Q: What does revPBE give for KLiTa2O6 (R3)?
A: The volume is 13.0 Å³ per atom.

Q: What does SevenNet-0 (machine-learned potential) give for Ba3CdSb2O9 (P-3m1)?
A: The volume is 15.0 Å³ per atom.

Q: What does DFT-PBEsol give for Y2Mn2S7 (Fd-3m) (ferromagnetic)?
A: The magnetic moment is 0.55 μB per atom.

Q: What does MACE-MPA-0 (machine-learned potential) give for ZrC2 (I41/amd) (remark: doubtful: it relaxed to a cell whose proportions differ from the given one's by over 8%)?
A: The volume is 16.0 Å³ per atom.

Q: What does DFT (LDA) give for SiSn (Pmma) ([010] axis strained uniaxially by -3%) (remark: doubtful: the k-mesh, or the interpolation on it, may be too coarse)?
A: The lowest optical phonon at the zone centre (negative if imaginary) is -45.69 cm⁻¹.

Q: What does PET-OMAD-S (machine-learned potential) give for Zr3Ti5Si8 (Pmm2) (at 6 GPa) (remark: doubtful: it relaxed to a cell whose proportions differ from the given one's by over 8%)?
A: The volume is 14.6 Å³ per atom.

In the lab, unstrained CuSe (P63/mmc) shows a volume of 19.31 Å³/atom (diffraction).
Task: estimate the PET-MAD-S 1.6 (machine-learned potential) result for hexagonal CuSe (+1% (0001) biaxial strain).
Answer: volume 20.2 Å³ per atom

Task: estimate the WC result for Tl2Cd2Cl3I3 (P-4m2).
Answer: calculated band gap 0.70 eV